At the BLYP level, Ti2HfB4 (Immm) (remark: doubtful: it includes the strain energy of another functional's geometry) shows a formation energy of -0.8 eV/atom.
According to PET-OMat-S (machine-learned potential), Hf4NiGaN2 (P-6m2) has a formation energy of -1.1 eV/atom.
At the PBEsol level, AgRuF6 (P-31c) shows a bulk modulus of 12 GPa.
According to HSE06, HgCd2Mg2Te5 (Cm) (+1% equibiaxial strain in (001)) has a calculated smallest direct gap of 1.706 eV.
According to HSE06, ZnCuPdSr (R3m) (same cell size and shape as SrNiCuZn) has a density of states within about 0.2 eV of the Fermi level of 0.338 states/eV per atom and a mean Fermi velocity of 7.535 10⁵ m/s.
At the SevenNet-l3i5 (machine-learned potential) level, PtGe4S2Te3 (Cm) shows a shear modulus (Hill average) of 10.33 GPa, a Young's modulus (Hill average) of 28.16 GPa, a Poisson's ratio (Hill average) of 0.364, a longitudinal speed of sound in a polycrystal of 2.767 km/s, a transverse speed of sound in a polycrystal of 1.281 km/s and an elastic Debye temperature of 147.7 K.
According to HSE06, ZnAgCu3 (C2/c) has a volume of 14 Å³/atom.
At the HSE06 level, TlTiBr6 (R-3) (remark: doubtful: it includes the strain energy of another functional's geometry) shows a formation energy of -1.0 eV/atom.
According to OFR2, Zr2Si (I4/mmm) has a calculated band gap of 0.0 eV. Experimentally, Zr2Si (tetragonal, I4/mcm) has a band gap of 0 eV (metallic, no gap).
According to PBEsol+SOC, Sc4ZrCd5 (P4/mmm) has a density of states within about 0.2 eV of the Fermi level of 1.079 states/eV per atom.
At the r2SCAN level, TlRbLi2TeSe (Pm) (-1.5% biaxial strain in the (001) plane) shows a hole mass (harmonic mean over directions) of 0.597 m_e.
According to HSEsol, SnCuNi2 (Fm-3m) (+4.5% [110]/[001] shear strain) has a density of states within about 0.2 eV of the Fermi level of 0.356 states/eV per atom, a mean Fermi velocity of 9.241 10⁵ m/s, an energy relative to the unstrained cell of 8.505 meV/atom and a shear stress of 4.803 GPa.
At the PBEsol+D3(BJ) level, B3 BeS (-2% equibiaxial strain in (001)) shows a mean electron effective mass of 0.35 m_e.
At the r2SCAN level, Zn2Rh3As (P-3m1) (same cell size and shape as Rh3Zn2Sb) shows a mean distance to the nearest neighbour of 2.621 Å and a mean distance from the As site to its 8 nearest neighbours of 2.640 Å.
According to r2SCAN, Zr4NO (Pmmm) has a density of 6.797 g/cm³ and a mean distance to the nearest neighbour of 2.238 Å.
According to PBEsol, RuRhAl (Cmcm) has a density of states within about 0.2 eV of the Fermi level of 1.072 states/eV per atom.
According to OFR2, MoLi2F6 (P312) (-0.5% equibiaxial strain in (0001)) has a calculated band gap of 0.0 eV.
At the r2SCAN level, Ga4Mn (Im-3m) (+2% equibiaxial strain in (110)) (remark: not the ground state) shows a density of states within about 0.2 eV of the Fermi level of 0.294 states/eV per atom, a spin polarisation near the Fermi level of 72.09 %, a largest spin moment on one atom of 1.212 μB, an orbital moment of the most magnetic element of -0.005 μB, an energy relative to the unstrained cell of 8.496 meV/atom and a mean in-plane stress, positive in tension of 3.859 GPa. Experiment gives Ga4Mn (Im-3m) an ordered moment of 0.8 μB (for Mn, at 1.5 K, by neutron powder diffraction, on a polycrystal).
At the LDA level, C12H8N2O4 (P-1) shows a mean electron effective mass of 0.95 m_e.
At the PBEsol level, NbLi3S3Se (R3m) shows a volume of 28 Å³/atom.
According to N12, AuBa2LiAs2 (P-6m2) has a density of states within about 0.2 eV of the Fermi level of 0.025 states/eV per atom, a shear modulus (Hill average) of 29.89 GPa, a Young's modulus (Hill average) of 73.45 GPa, an elastic constant C11 of 98.41 GPa, an elastic constant C12 of 29.59 GPa and an elastic constant C13 of 24.13 GPa.
At the PBEsol level, TiRaLi2Se4 (I-42m) shows a bulk modulus of 35 GPa.
At the GAM level, Mg3S2Te (P63mc) (remark: doubtful: it includes the strain energy of another functional's geometry) shows a formation energy of -0.8 eV/atom.
According to LDA, Cd3HgS4 (R3m) (remark: doubtful: the result may owe much to the strain of another method's geometry) has a calculated smallest direct gap of 0.220 eV.